Simulation summary

Calculations on a slab cut parallel to the (110) plane of K2CuO2 (about 11 Å thick (on the ordered crystal's own axes), with Co for the outermost Cu) with HSE yield a maximum local spin moment of 2.438 μB.
With BLYP, we obtain for HgMnO3 (R-3) a maximum local spin moment of 2.340 μB.
With DFT-LDA, we obtain for a freestanding sheet of MnS6F2 (C2/m) (1 layer) (remark: not the ground state) a maximum local spin moment of 4.710 μB.
Calculations on a freestanding sheet of PdCuBr6 (C2/m) (1 layer) with HSE06+D3(BJ) yield a maximum local spin moment of 0.576 μB.
With AK13, we obtain for Rb2CaNiF6 (Fm-3m) a maximum local spin moment of 1.771 μB.
Calculations on Fe6ZrGe4(0001) (R-3m) (6.6 Å film) with SOGGA (remark: not the ground state) yield a maximum local spin moment of 2.459 μB.
Calculations on Ni5O8 (R-3m) with HSEsol yield a maximum local spin moment of 1.772 μB.
Calculations on a sheet of RuI3 with mBEEF yield a maximum local spin moment of 0.641 μB.
Calculations on a neutral In vacancy (site 1 of 4) in In4Ga3AlP8 (Pm) (32-atom cell) with r²SCAN yield a maximum local spin moment of 0.468 μB.
Calculations on FeNiTi2O6 (R3) with r²SCAN yield a maximum local spin moment of 3.704 μB and an excess enthalpy over a mechanical mixture of R-3 NiTiO3 and R-3 FeTiO3 of 7.495 meV per atom.
With rMS-RPBEl, we obtain for CaCrP2O7 (P-1) (remark: not the ground state) a maximum local spin moment of 3.726 μB.
Calculations on substitutional Ni on the Rh site (Ni_Rh) in InRhF6 (R-3) (1 in 4) with WC yield a maximum local spin moment of 1.885 μB.
Calculations on CoPtNi3Cu2Al7 (Amm2) with DFT-LDA (remark: doubtful: the smearing may have much effect on the result) yield a maximum local spin moment of 0.000 μB.
With HSEsol, we obtain for FeCr2S4(001) (C2/m) (15.3 Å film) a maximum local spin moment of 3.324 μB.
Calculations on Sr3IrO6 (P21/c) with r²SCAN (remark: not the ground state) yield a maximum local spin moment of 1.391 μB.
Calculations on CeAgAs2 (P4/nmm) with r²SCAN yield a maximum local spin moment of 0.564 μB. Experimentally, CeAgAs2 (orthorhombic HfCuSi2 derivative, Pbcm) has an ordered moment of 1 μB (powder, for Ce, neutron diffraction).
Calculations on substitutional Ag on the Mg site (Ag_Mg) (site 1 of 2) in Mg2CoWO6 (R3) (1 in 8) with r²SCAN (remark: doubtful: the run may have ended in a false, metastable or unconverged electronic or spin state) yield a maximum local spin moment of 2.792 μB.
With GGA-PBEsol, we obtain for Yb2FeS4 (I41/amd) a maximum local spin moment of 3.287 μB.
Calculations on MnSe2O5(001) (C2/c) (12.7 Å film) with GGA-PBEsol yield a maximum local spin moment of 4.240 μB.
Calculations on Pb substituting for Nb in BaNb2O6 (Pbam) (25% Pb) with r²SCAN+rVV10 yield a maximum local spin moment of 0.288 μB.
Calculations on substitutional Ta on the La site (Ta_La) in rhombohedral perovskite LaAlO3 (1 in 8) with GGA-PBEsol (remark: doubtful) yield a maximum local spin moment of 0.731 μB.
Calculations on Cs2IrOCl5(001) (Cmcm) (4.3 Å film) with DFT-LDA yield a maximum local spin moment of 0.923 μB.
With GGA-PBEsol, we obtain for substitutional Bi on the Cu site (Bi_Cu) in triclinic CuWO4 (1 in 4) (remark: not the ground state) a maximum local spin moment of 0.463 μB.
With GGA-PBEsol, we obtain for Ag2CrGaF8 (Cmmm) a maximum local spin moment of 2.475 μB.
Calculations on CmCl3(0001) (P63/m) (4.1 Å film) with GGA-PBEsol yield a maximum local spin moment of 6.596 μB.
Calculations on BaCe2ZnS5 (I4/mcm) with HSEsol yield a maximum local spin moment of 0.962 μB.
With r²SCAN, we obtain for K2MnH6 (Fm-3m) a maximum local spin moment of 2.568 μB.
Calculations on a freestanding sheet of CoSb2O3Br2 with rev-vdW-DF2 (remark: not the ground state) yield a maximum local spin moment of 2.495 μB.
Calculations on Ni2SiO4 (Fd-3m) with PBEsol+U yield a maximum local spin moment of 1.732 μB. Measurements on Ni2SiO4 (Pnma) find an ordered moment of 2.03 μB (for Ni, 2 K, neutron powder diffraction).
Calculations on FeBi2HfO6 (P21/c) with HSE yield a maximum local spin moment of 3.591 μB.
With rVV10, we obtain for a freestanding sheet of FeNiTe (P-3m1) (1 layer) (remark: doubtful: differences from other cells or methods may come from unequal k-meshes, smearings or other settings) a maximum local spin moment of 2.427 μB, a magnetocrystalline anisotropy per atom (positive favours an easy axis over an easy plane) of 0.008 meV per atom and a magnetocrystalline anisotropy energy per unit film area (positive for an easy axis) of 0.052 mJ/m².
Calculations on Al substituting for Si (next to 6 Fe, 1 Ir and 6 Si) in Fe3IrSi4 (R3) (1 in 16) with r²SCAN+rVV10 (remark: doubtful: the cells may differ in a second way, such as a distortion that only some of them made, so their differences needn't come from the stated change) yield a maximum local spin moment of 1.524 μB.